r²SCAN run on silica in I-4, tetragonal finished: V/N = 15.9 Å3/atom [measured: SiO2 (P3221): volume 12.55 Å³/atom (diffraction)]